crystal & space group & system & functional & remark & result & experiment \\
\hline
Fe3Si & Pm-3n & - & DFT (r2SCAN) & - & largest atom-resolved magnetic moment 2.64 μB; spontaneous magnetization 1.91 T; unsigned degree of spin polarisation at E$_{F}$ 12 %; magnetic energy difference ΔE = E$_{other}$ − E$_{FM}$ (lowest-energy other order) 175 meV per magnetic atom & Fe3Si (DO3 ordered, Fm-3m): ordered moment 1.35 μB (for Fe, polarized neutron diffraction); Fe3Si (Fm-3m): saturation magnetisation 1.24 T \\
In5Al7S18 & P1 & Be on Al's site & the study of a defect (r²SCAN, along one configuration coordinate) & - & room-temperature linewidth of the acceptor emission band 0.52 eV; defect Huang-Rhys factor S 19.2 & - \\
rhombohedral BrC$_{6}$Sc$_{5}$Ta$_{2}$ & R$\bar{3}$m & - & DFT (r2SCAN) & - & bulk modulus K 166 GPa & - \\
orthorhombic Be$_{3}$Se$_{4}$Zn & Pmn2$_{1}$ & - & hybrid DFT (HSE06) & - & calculated bandgap energy 3.86 eV & - \\
CsLa3Ir3Si10 & Pmmn & - & DFT (r2SCAN) & - & calculated bandgap energy 0.00 eV & - \\
rhombohedral BaO$_{2}$Sr & R$\bar{3}$m & - & DFT (r2SCAN) & - & r2SCAN electronic dielectric constant 3.74 & - \\
monoclinic C$_{9}$U$_{4}$Zr$_{5}$(310) surface & C2/m & - & DFT (r2SCAN) & - & E$_{surf}$ 1.47 J/m2 & - \\
rhombohedral Cl$_{4}$ORb$_{6}$ & R$\bar{3}$c & - & DFT (r2SCAN) & - & crystal density 3.05 g/cc; formation energy ΔE$_{cp}$ relative to the most competing phases -8 meV atom⁻¹; cohesive energy E$_{c}$ 3.06 eV atom⁻¹ & - \\
rhombohedral NdO$_{2}$Rb & R$\bar{3}$m & - & hybrid DFT (HSE06) & 4f levels left out & calculated bandgap energy 4.84 eV & - \\
orthorhombic C$_{2}$KNa & Pnma & - & DFT (r2SCAN) & - & crystal density 1.88 g/cc; formation energy ΔE$_{cp}$ relative to the most competing phases 131 meV atom⁻¹; cohesive energy E$_{c}$ 4.19 eV atom⁻¹ & - \\
Ta11TcGe24 & C222 & dilute Tc solute & DFT-PBEsol & - & dopant solution energy -0.25 eV; dopant solution energy at the solubility limit 0.62 eV; dopant relaxation volume -3.9 Å³; vacancy–solute binding energy E$_{b}$ 0.28 eV & - \\
rhombohedral Ir$_{4}$O$_{15}$Sr$_{7}$ & R32 & - & DFT (r2SCAN) & - & bulk modulus K 105 GPa & - \\
tetragonal RuSbSrTi$_{2}$ & P4/nmm & - & DFT (r2SCAN) & - & atomic volume 22.4 Å³/atom & - \\
NaCaSbO4 & P21/c & - & derived from HSE06, and from the study of self-trapping (r²SCAN, with the carrier's self-interaction removed) & - & calculated band gap minus the self-trapped hole level depth 2.19 eV & - \\
monoclinic AuO$_{8}$TaV$_{2}$ & C2/m & - & r²SCAN+U & - & net magnetization 0.00 Bohr magnetons per atom & - \\
monoclinic Mo$_{2}$N$_{3}$(021) surface & Cm & - & DFT (r2SCAN) & - & E$_{surf}$ 2.17 J/m2 & - \\
orthorhombic Ac$_{3}$Cu$_{4}$Si$_{4}$(114) surface & Immm & - & DFT (r2SCAN) & - & E$_{surf}$ 1.06 J/m2 & - \\
tetragonal IrK$_{3}$O$_{4}$ & I4/mmm & - & DFT (r2SCAN) & the magnetic order is undecided & largest atom-resolved magnetic moment 0.66 μB; spontaneous magnetization 0.17 T; magnetic energy difference ΔE = E$_{other}$ − E$_{FM}$ (lowest-energy other order) -0.2 meV per magnetic atom & - \\
tetragonal Ca$_{2}$P$_{3}$Pd$_{7}$Zn & I$\bar{4}$m2 & - & DFT (r2SCAN) & - & E$_{f}$ -0.84 eV atom⁻¹ & - \\
trigonal B$_{6}$LiNa$_{2}$Si$_{2}$ & P$\bar{3}$m1 & - & r²SCAN+rVV10 & - & atomic volume 13.0 Å³/atom & - \\
rhombohedral KLaTe$_{2}$(10$\bar{1}$4) surface & R$\bar{3}$m & - & band alignment in G0W0 (on r²SCAN's bands) & about 0.5 eV less on a face of like energy & quasiparticle ionisation energy (IE) from G_0W_0 5.67 eV; electron affinity χ of the lowest-energy surface from G_0W_0 2.99 eV & - \\
monoclinic B$_{8}$La$_{2}$O$_{15}$ & P2/c & - & hybrid DFT (HSE06) & - & calculated minimum vertical gap between the valence and conduction bands 7.12 eV & - \\
LiBaP & P63/mmc & - & DFT (r2SCAN) & - & net magnetization 0.00 Bohr magnetons per atom & - \\
monoclinic AlCaHfLaO$_{6}$(010) surface & Pc & - & DFT (r2SCAN) & - & E$_{surf}$ 1.43 J/m2 & - \\
tetragonal Ca$_{5}$In$_{2}$Pb$_{13}$ & P4/m & H interstitial defect & DFT (r2SCAN) & - & binding energy of a single interstitial H atom -0.47 eV; relaxation volume of one H interstitial 9.4 Å³; Δμ$_{tot}$ of the cell upon incorporation of a single H atom 0.00 μB & - \\
trigonal C$_{16}$O$_{2}$Ta$_{7}$Zr$_{10}$(0001) surface & P$\bar{3}$m1 & - & DFT (r2SCAN) & - & E$_{surf}$ 0.12 J/m2 & - \\
rhombohedral AsPdTe$_{2}$Ti$_{2}$ & R$\bar{3}$m & - & DFT (r2SCAN) & - & bulk modulus K 99 GPa & - \\
monoclinic As$_{4}$Be$_{2}$GeSi & C2 & - & HSE06 with spin-orbit coupling & - & offset of the lowest direct bandgap above the fundamental bandgap (HSE06 hybrid functional with spin–orbit interaction) 0.15 eV; decrease in the HSE06 bandgap on including SOC 0.11 eV & - \\
cubic Al$_{20}$GaV$_{2}$ & Fd$\bar{3}$m & compare: mixture & RPBE against the same mixture & - & ΔE$_{RPBE}$ vs. competing-phase mixture 8 meV atom⁻¹ & - \\
CuH2S4 & C2/m & (001) surface & r²SCAN+rVV10 & - & E$_{surf}$ 0.18 J/m2 & - \\
monoclinic Mg$_{2}$As$_{2}$O$_{7}$ (magnesium pyroarsenate) & P2$_{1}$/c & - & DFT (r2SCAN) & - & E$_{f}$ -2.04 eV atom⁻¹ & - \\
triclinic Ag$_{8}$BeCa$_{3}$O$_{48}$V$_{16}$ & P1 & - & DFT-PBEsol & - & bulk modulus K 57 GPa & - \\